Computed values

| Compound | Symmetry | System | experimental value | Functional | Remark | Result |
|---|---|---|---|---|---|---|
| tetragonal AcAgOSe | P4/nmm, No. 129 | biaxial ε_∥ = +0.5%, (110) plane | - | r2SCAN+D3(BJ) | without LO-TO splitting | highest optical phonon frequency at Γ 429 cm-1 |
| InSb3SeTe5 | R3m | - | - | rev-vdW-DF2 | doubtful: it includes the strain energy of another functional's geometry | enthalpy of formation -0.18 eV per atom |
| orthorhombic Ir5V3 | Amm2, No. 38 | - | - | DFT-HSE06 | - | min. optical phonon freq. at Γ (imag. as negative) 91.19 cm-1 |
| tetragonal AgCl4Li3 | I-42m, No. 121 | - | - | DFT-PBEsol | without LO-TO splitting | highest optical phonon frequency at Γ 374 cm-1 |
| Ni5Al3 | Cmmm | +2% biaxial strain in the (100) plane, other dimensions held | - | EAM (force field) | - | strain energy per atom 11.47 meV/atom; mean biaxial stress (tension positive) 7.667 GPa |
| orthorhombic Al2As4Ga3Sb | Imm2, No. 44 | - | - | DFT-PBEsol | - | polycrystalline P-wave velocity 4.964 km s⁻¹; aggregate shear-wave velocity V_S 2.844 km s⁻¹; Debye temperature derived from elastic moduli 326.6 K |
| tetragonal beryllium telluride | P42/mnm, No. 136 | +2% strain applied along the [110] axis | - | DFT-PBEsol | - | cell volume per atom 23.3 A^3/atom |
| tetragonal InPdSn | P42/mmc, No. 131 | - | - | r2SCAN+D3(BJ)+SOC | - | enthalpy of formation -0.44 eV per atom |
| β-dialuminium titanium pentaoxide | - | -1% strain applied along the [001] axis | - | DFT-r2SCAN | without LO-TO splitting | highest optical phonon frequency at Γ 901 cm-1 |
| tetragonal AsCs2Mg4Na2P3 | I4mm, No. 107 | - | - | DFT-PBEsol | doubtful | average high-frequency dielectric constant 6.876; static refractive index n(0) averaged over directions 2.622 |
| hexagonal P3Ta2 | P-6m2, No. 187 | - | - | vdW-DF | - | electronic DOS in a window of about ±0.2 eV centered on the Fermi energy 0.728 states/eV per atom |
| tetragonal Ba2ScSr | P4mm, No. 99 | - | - | DFT (LDA) | - | computed band gap 0.00 eV |
| cubic MgNY3 | Pm-3m, No. 221 | - | - | DFT-PBEsol | doubtful: the average over energy may be far from the value at the Fermi level itself, and can even change the other way | electronic DOS in a window of about ±0.2 eV centered on the Fermi energy 1.068 states/eV per atom |
| trigonal Au9LiPd2 | P-3m1, No. 164 | - | - | DFT-PBEsol | - | enthalpy of formation -0.17 eV per atom |
| rhombohedral nickel monoxide | R-3m, No. 166 | - | NiO (Fm-3m): volume 9.11 Å³/atom (diffraction) | DFT-r2SCAN | - | cell volume per atom 9.0 A^3/atom |
| Sr2CaO3 | P-3m1 | - | - | GW (G0W0 from PBE) | - | computed lowest direct band-gap energy E_dir 5.268 eV |
| orthorhombic GeNiPtSi | Pmc21, No. 26 | - | - | DFT-r2SCAN | - | enthalpy of formation -0.44 eV per atom |
| tetragonal LaRhSi | P4/nmm, No. 129 | - | - | DFT-r2SCAN | doubtful: it relaxed to a cell whose proportions differ from the given one's by over 8% | enthalpy of formation -1.01 eV per atom |
| rhombohedral CdGe2O6Sn | R3, No. 146 | - | - | DFT-HSE06 | - | average electron effective mass 0.87 m₀ |
| trigonal MgScTa | P3m1, No. 156 | - | - | PET-MAD-S 1.6 (machine-learned potential) | - | elastic stiffness coefficient c44 19.65 GPa; Hill-averaged Poisson ratio 0.375; polycrystalline P-wave velocity 3.859 km s⁻¹; aggregate shear-wave velocity V_S 1.726 km s⁻¹; Debye temperature derived from elastic moduli 210.2 K |
| orthorhombic As3SSc4 | Cmmm, No. 65 | - | - | DFT (LDA) | - | electronic DOS in a window of about ±0.4 eV centered on the Fermi energy 0.275 states/eV per atom |
| Sc3AuO6 | P-1 | - | - | DFT-PBEsol | - | average high-frequency dielectric constant 5.873; static refractive index n(0) averaged over directions 2.423 |
| orthorhombic Cd2Mn6V3Zn | Cmmm, No. 65 | - | - | DFT-r2SCAN | doubtful | enthalpy of formation -0.13 eV per atom |
| low cristobalite (silicon(IV) oxide) | - | (100)-plane biaxial strain: +2%, cell clamped out of plane | - | PET-OMat-S (machine-learned potential) | doubtful | strain energy per atom -1.446 meV/atom; mean biaxial stress (tension positive) 0.813 GPa |